DFT results

1. zinc-blende GaSb (F-43m), (110) surface, 8.6 Å film: PBE0@PBE calculated band gap 1.8 eV [experiment: bulk GaSb (F-43m): band gap = 0.67 eV (direct)]
2. In4CuAg (110) surface (#67), 7.0 Å film: PBEsol calculated band gap 0.0 eV
3. BiSbSTe2 (R3m), sheet, 2 layers: HSE06 calculated band gap 0.6 eV
4. SnGeO4 (Cmmm), (010) surface, 9.8 Å film: PBEsol calculated band gap 0.9 eV
5. NbTaAlScO8 (#3): PBE calculated band gap 3.3 eV
6. cubic diamond (C), (111) face, 8.2 Å film, hydrogen-capped: optB88-vdW (remark: doubtful) calculated band gap 4.6 eV [experiment: bulk C (diamond, Fd-3m): band gap = 5.5 eV]
7. ZrHf2SSe5 (#8): LDA calculated band gap 0.4 eV
8. B2 TiRu (Pm-3m), (110) surface, 10.8 Å film: r²SCAN+rVV10 calculated band gap 0.0 eV [experiment: bulk TiRu (B2, Pm-3m): band gap = 0 eV (a metal, no gap)]